Lattice constant a: calculated and measured

KAuF6 (R-3)
- calculated, r2SCAN meta-GGA: 7.461 Å
- lab: 7.496 Å (single crystal, 200 K, single-crystal XRD)

Aurivillius-phase BaBi2Ta2O9 (I4/mmm)
- calculated, r2SCAN meta-GGA: 3.941 Å
- lab: 3.926 Å (diffraction)
- lab: 3.954 Å (layered perovskite, powder X-ray diffraction)
- lab: 3.935 Å (Aurivillius, tetragonal)

HoAu2Si2 (I4/mmm)
- calculated, DFT (PBEsol): 4.235 Å
- lab: 4.224 Å (ThCr2Si2 type, X-ray powder diffraction)

cubic BaTiO3
- calculated, HSE06 hybrid DFT: 3.977 Å
- calculated, r2SCAN meta-GGA: 3.994 Å
- calculated, PBE0: 3.977 Å
- lab: 4.01 Å (cubic, above 120 C)
- lab: 4.012 Å (cubic perovskite, cubic phase, stable above 393 K)
- lab: 4.006 Å (cubic perovskite, ceramic, powder XRD Rietveld)

Mg3MnNi2 (Fd-3m)
- calculated, DFT (PBE): 11.45 Å
- calculated, DFT (PBEsol): 11.33 Å
- lab: 11.56 Å (Ti2Ni type, powder, X-ray and neutron diffraction)
- lab: 11.484 Å (X-ray powder diffraction)

La3Ni2O6 (I4/mmm)
- calculated, DFT (PBEsol): 3.897 Å
- calculated, r2SCAN meta-GGA: 3.932 Å
- lab: 3.969 Å (298 K, diffraction)

TiO2 (I4/m)
- calculated, DFT (PBEsol): 8.663 Å
- calculated, r2SCAN meta-GGA: 8.698 Å
- lab: 10.161 Å (hollandite TiO2(H))

dhcp FeH
- calculated, r2SCAN meta-GGA: 2.631 Å
- lab: 2.679 Å (ε' (dhcp), 90 K, neutron diffraction Rietveld)

CeNi4B (P6/mmm)
- calculated, r2SCAN meta-GGA: 4.957 Å
- lab: 5.005 Å (298 K)

brizziite (NaSbO3)
- calculated, DFT (PBE): 5.385 Å
- calculated, DFT (PBEsol): 5.335 Å
- calculated, r2SCAN meta-GGA: 5.31 Å
- lab: 5.33 Å (E2_2 (ilmenite type))
- lab: 5.301 Å (X-ray diffraction)

C15 GdNi2
- calculated, DFT (PBEsol): 7.077 Å
- lab: 7.213 Å (polycrystal, powder X-ray diffraction)
- lab: 7.206 Å (MgCu2 type, X-ray diffraction)
- lab: 7.213 Å (C15)
- lab: 7.2 Å (C15 Laves (MgCu2 type))

Fe3O4 (F-43m)
- calculated, DFT (PBEsol): 8.321 Å
- calculated, DFT (PBE): 8.464 Å
- lab: 8.394 Å (diffraction)

trigonal GeSb2Te4
- calculated, DFT (PBE): 4.324 Å
- calculated, rVV10: 4.366 Å
- calculated, rev-vdW-DF2: 4.287 Å
- lab: 4.24 Å (stable, layered)
- lab: 4.252 Å (21-layer polytype, powder, X-ray diffraction)
- lab: 4.25 Å (trigonal)

dolomite-type BaB2TiO6
- calculated, DFT (PBEsol): 5.036 Å
- calculated, DFT (PBE): 5.072 Å
- calculated, r2SCAN meta-GGA: 5.044 Å
- lab: 5.026 Å (single crystal, single-crystal X-ray diffraction)

Mn3GaN (Pm-3m)
- calculated, DFT-LDA: 3.689 Å
- calculated, r2SCAN meta-GGA: 3.989 Å
- calculated, DFT (PBE): 3.772 Å
- lab: 3.888 Å (295 K)
- lab: 3.898 Å (diffraction)

Laves phase CsBi2
- calculated, DFT (PBEsol): 9.626 Å
- calculated, PBE0: 9.768 Å
- calculated, HSE06 hybrid DFT: 9.758 Å
- lab: 9.746 Å (C15)
- lab: 9.76 Å (C15 Cu2Mg type)